Computed values

RPBE gives Na2Te (Fm-3m) a volume of 34.5 Å³/atom. As measured, it has a volume of 32.42 Å³/atom (diffraction).